WAu5 (P-62m) by PET-OMat-S (machine-learned potential) => cell volume per atom 17.4 A^3/atom
Mg3Al2Se6 (R3) by r²SCAN => cell volume per atom 26.4 A^3/atom
TiPt2S3Se3 (P3m1) by rev-vdW-DF2 => cell volume per atom 20.3 A^3/atom
ScIn2S4 (Imma) by r²SCAN => cell volume per atom 23.4 A^3/atom
Zr5GaCd2 (I4/mcm) by r²SCAN => cell volume per atom 21.5 A^3/atom
Cu3In2Sn3 (R-3m) by HISS (remark: doubtful: it relaxed to a cell whose proportions differ from the given one's by over 8%) => cell volume per atom 20.7 A^3/atom
HfSi2O6 (C222) by r²SCAN => cell volume per atom 16.8 A^3/atom
Zr2MnIr2ZnAl2 (Fmm2) by r²SCAN => cell volume per atom 15.4 A^3/atom
C5H6N2O5 (P-1), P = 6 GPa by r²SCAN+D3(BJ) => cell volume per atom 7.2 A^3/atom [observed: C5H6N2O5 (P-1) at ambient pressure: volume = 9.51 Å³/atom (298 K, diffraction)]
Mn2Rh3Sb (P-3m1), under biaxial strain of +1.5% in the (0001) plane by PBEsol => cell volume per atom 14.9 A^3/atom
Ir2Cu4Al9 (P-3m1) by PBEsol => cell volume per atom 15.0 A^3/atom
Nb2SbO7F (Cmmm), under biaxial strain of -3% in the (001) plane by r²SCAN => cell volume per atom 11.3 A^3/atom
Pt6AgAu (P4/mmm), under biaxial strain of +3% in the (001) plane by PBEsol => cell volume per atom 15.7 A^3/atom
In2AsSb (Ima2) by PET-OMat-S (machine-learned potential) => cell volume per atom 33.1 A^3/atom
K2ZrTaO6 (Fm-3m) by HSEsol => cell volume per atom 13.3 A^3/atom
BaB2PbO6 (R-3) by B1WC => cell volume per atom 13.4 A^3/atom
In4GeO4 (Cmc21) by PBEsol => cell volume per atom 22.2 A^3/atom
Ga3AlPAs3 (Pmm2), [100] axis strained uniaxially by +3% by GFN1-xTB (tight binding) => cell volume per atom 23.4 A^3/atom
CSe2 (P42/mnm) by rVV10 => cell volume per atom 29.4 A^3/atom
TiSi2O6 (C2), [010] axis strained uniaxially by +3.6% by rigid-ion Morse (force field) => cell volume per atom 14.9 A^3/atom
FeSi2 (Cmce), at 4 GPa by PET-OMAD-S (machine-learned potential) => cell volume per atom 11.9 A^3/atom [observed: FeSi2 (Cmce) at ambient pressure: volume = 12.54 Å³/atom (diffraction)]
NiAs-type MgTe (P63/mmc), +2% uniaxial strain along [11-20] by HSE06 => cell volume per atom 26.3 A^3/atom [observed: unstrained MgTe (P63mc): volume = 32.42 Å³/atom (diffraction)]
SrNiIn (Pnma) by r²SCAN => cell volume per atom 23.2 A^3/atom
K2ScAlF4Cl4 (I4/mmm) by PBEsol => cell volume per atom 20.0 A^3/atom